Computed values

Crystal; Symmetry; System; Method; Atomic volume [A^3/atom]; experiment
HfTi₃N₂; Amm2, orthorhombic; +1% biaxial strain in the (010) plane; PET-OMAD-S (machine-learned potential); 13.0; -
Li₂ZnSnS₄; I-4, tetragonal; -; DFT-PBE; 21.9; -
CdZn₅O₆; P3m1, trigonal; at 12 GPa; WC; 11.6; -
Co₃Ni₂Si₁₀; I4/mmm, tetragonal; -; MACE-MPA-0 (machine-learned potential); 13.1; -
TaNb2N3; Immm; at 2 GPa; DFT-PBE; 10.7; -
CuIn₂Al₃O₈; Cm, monoclinic; -1% biaxial strain in the (001) plane; DFT (LDA); 10.7; -
Sr₃InNbO₇; I4mm, tetragonal; -; SevenNet-l3i5 (machine-learned potential); 15.2; -
anatase HfO₂; I4₁/amd, tetragonal; -; DFT-PBE; 14.0; HfO2 (P21/c): volume 11.53 Å³/atom (diffraction)
InAlO3; R-3c; -; DFT (LDA); 9.7; -
Li₂S; Fm-3m, cubic; -; DFT (LDA); 14.4; volume 15.62 Å³/atom (diffraction)
Sr2BiNbTe6; P-3m1; -; DFT-PBEsol; 35.1; -
Cu₅S₄Se; R3m, rhombohedral; -; vdW-DF-C09; 17.9; -
orthorhombic BaTiO₃; -; -; DFT-PBEsol; 12.8; volume 12.87 Å³/atom (diffraction)
IrGe; Pnma, orthorhombic; -1% biaxial strain in the (001) plane; optB88-vdW; 16.2; unstrained IrGe (Pnma): volume 15.37 Å³/atom (diffraction)
Pb2HfTiO6; P4mm; +1.5% biaxial strain in the (100) plane; DFT-PBE; 14.2; -
NiAl₆; I4/mmm, tetragonal; -; PET-OMat-S (machine-learned potential); 15.1; -